Simulation summary

We ran PET-OMAD-S (machine-learned potential) on ordered Ga$_{0.5}$Al$_{0.5}$As in P3m1 and found that its V/N is 22.8 Å3/atom.
When ordered Ge$_{0.5}$Sn$_{0.5}$BrI in R3m (-1.2% uniaxial strain along [1-100]) is calculated with rev-vdW-DF2, the energy relative to the unstrained structure is 0.458 meV per atom and the stress along the uniaxial loading direction (positive for tension) is -0.329 GPa.
When ordered Hf$_{0.25}$Zr$_{0.5}$Ti$_{0.25}$O$_{2}$ in P-4m2 is calculated with PBE, the cell parameter a is 3.564 Å, the unit cell dimension c is 10.52 Å, the D$_{calc}$ is 6.674 g/cm3 and the mean nearest-neighbour (NN) spacing is 2.032 Å.
When delta2-MoN (+3% uniaxial strain along [11-20], other dimensions held) is calculated with MACE-MPA-0 (machine-learned potential), the energy relative to the unstrained structure is 16.46 meV per atom and the stress along the uniaxial loading direction (positive for tension) is 16.65 GPa.
We ran PBE on CaCu$_{2}$O$_{2}$ in I4$_{1}$/amd and found that its V/N is 13.6 Å3/atom.
We ran PBE+D3(BJ) on AlBAs$_{2}$ in P-6m2 and found that its electronic density of states near the Fermi level (within about 0.4 eV) is 0.350 states/eV per atom.
We ran PET-OMAD-S (machine-learned potential) on Pd2BiSn in P-6m2 and found that its K$_{0}$ is 104 GPa.
As measured, unstrained Mo3Ga (Pm-3n) has a volume of 15.05 Å³/atom (45 K, diffraction). When A15 Mo$_{3}$Ga in Pm-3n (+0.75% uniaxial strain along [001]) is calculated with r2SCAN, the V/N is 15.2 Å3/atom.
We ran CHGNet 0.3.0+D3(BJ) (machine-learned potential) on Sc$_{2}$AlN$_{3}$ in P-3m1 (-1.6% uniaxial strain along [0001]) and found that its lowest Γ-point phonon frequency excluding acoustic modes (imaginary reported as negative) is 120.3 cm^-1.
When AlNi$_{2}$Cu$_{2}$ in R-3m is calculated with PBEsol, the E$_{f}$ is -0.13 eV/atom.
When CdCu$_{3}$O$_{4}$ in P3m1 is calculated with MACE-MPA-0 (machine-learned potential), the elastic constant C$_{44}$ is 10.99 GPa.
We ran HSE06 on ScInO$_{3}$ in R-3 (+1% biaxial strain in the (0001) plane) and found that its calculated band gap is 4.46 eV.